Computed values

Within PET-OMAD-S (machine-learned potential), In4PSb3 (Pmm2) is found to have a volume per atom of 32.0 Å3/atom.
Within LDA, trigonal ordered Si0.5Ge0.5 (P3m1, No. 156) ((0001)-plane biaxial strain: +1.2%) is found to have a volume per atom of 21.2 Å3/atom.
Within MACE-MPA-0 (machine-learned potential), tetragonal Pb2HfZrO6 (P4/mmm, No. 123) (P = 5 GPa) is found to have a volume per atom of 14.2 Å3/atom.
trigonal ordered CdS0.5Te0.5 (P3m1, No. 156) (ordered, space group P3m1, 38% unlike pairs) was studied in Stillinger-Weber (force field), where its volume per atom equals 29.1 Å3/atom.
orthorhombic cobalt(II) chromate (Cmcm, No. 63) was studied in PBE (remark: doubtful), where its volume per atom equals 11.8 Å3/atom. Experiment gives it a volume of 11.92 Å³/atom (diffraction).
Ba2CuCl4I2 (I4/mmm) was studied in PBEsol, where its volume per atom equals 32.7 Å3/atom.
Within revTPSS, tetragonal SrGeN2 (P4/nmm, No. 129) is found to have a volume per atom of 14.0 Å3/atom.
trigonal SnPt2S6 (P-31m, No. 162) was studied in PBE+D3(BJ), where its volume per atom equals 20.2 Å3/atom.
CuAu-ordered GaAlAs2 (P-4m2) was studied in LDA, where its volume per atom equals 22.3 Å3/atom.
trigonal ordered Ge0.5Si4.5C (P3m1, No. 156) ((0001)-plane biaxial strain: +0.75%) was studied in GFN1-xTB (tight binding), where its volume per atom equals 18.9 Å3/atom.
Within PBEsol, 4H-germanium carbide ((0001)-plane biaxial strain: -2%) is found to have a volume per atom of 11.5 Å3/atom.
Within PBE+D3(BJ), monoclinic BiSbTe3 (Cm, No. 8) is found to have a volume per atom of 32.5 Å3/atom.
Within GFN1-xTB (tight binding), rock salt lead(II) telluride (Fm-3m, No. 225) (P = 1.5 GPa) is found to have a volume per atom of 29.7 Å3/atom. In experiments on PbTe (Fm-3m) at ambient pressure, the volume is 33.36 Å³/atom (120 K, diffraction).
FeSe (P4/nmm) was studied in rev-vdW-DF2 (remark: doubtful), where its volume per atom equals 18.2 Å3/atom. In experiments on it, the volume is 19.68 Å³/atom (293 K, diffraction).
TaSbO5 (I4mm) (at 4.5 GPa) was studied in PBE, where its volume per atom equals 18.1 Å3/atom.
NiCu7 (C2/m) (+2.4% biaxial strain in the (001) plane) was studied in PBEsol, where its volume per atom equals 11.6 Å3/atom.
Within LDA, ScTaO4 (P-4m2) is found to have a volume per atom of 10.1 Å3/atom.
Within PBE+U, rhombohedral Ba4CrW2O12 (R-3m, No. 166) is found to have a volume per atom of 14.1 Å3/atom.
hexagonal-diamond germanium (P6_3/mmc, No. 194) (uniaxial [11-20] strain of +3%) was studied in RPBE, where its volume per atom equals 25.1 Å3/atom. In experiments on unstrained Ge (Fd-3m), the volume is 22.63 Å³/atom (diffraction).
Within SevenNet-l3i5 (machine-learned potential), tetragonal WMoC (I-4m2, No. 119) (uniaxial [110] strain of -0.8%) is found to have a volume per atom of 12.6 Å3/atom.
orthorhombic LiBOTe (Pmm2, No. 25) was studied in PBEsol, where its volume per atom equals 14.4 Å3/atom.
Within PBE+D3, B1 cadmium(II) telluride is found to have a volume per atom of 27.5 Å3/atom. As measured, CdTe (F-43m) has a volume of 34.01 Å³/atom (diffraction).
Within PET-OMat-S (machine-learned potential), monoclinic AgHgAsS3 (Cc, No. 9) is found to have a volume per atom of 23.6 Å3/atom. When it is measured, the volume is 21.86 Å³/atom (diffraction).
Within rev-vdW-DF2, trigonal Sn2Mo2SSe7 (P3m1, No. 156) ((11-20)-plane biaxial strain: -0.8%) is found to have a volume per atom of 22.3 Å3/atom.